DFT results

We ran PBE0 on trigonal Rb4Hf2B7N7F12 [P-3] and found that its DFT-PBE0 energy gap E_g is 6.36 eV.
When M'-type YTaO4 is calculated with PBE0, the DFT-PBE0 energy gap E_g is 6.48 eV. When it is measured, the band gap is 5.1 eV (powder, absorption edge and luminescence excitation).
When La5YSc4Al5SiO23N [C2] is calculated with PBE0, the DFT-PBE0 energy gap E_g is 4.29 eV.
We ran PBE0 on RbNaGe2O5 [P21/c] and found that its DFT-PBE0 energy gap E_g is 5.65 eV.
When Sc2Mo3O12 [P-421m] is calculated with PBE0, the DFT-PBE0 energy gap E_g is 5.40 eV.
When tetragonal CsMgTaO4 [I-4] is calculated with PBE0, the DFT-PBE0 energy gap E_g is 6.45 eV.
We ran PBE0 on monoclinic LaBiO3 [C2/m] and found that its DFT-PBE0 energy gap E_g is 2.56 eV.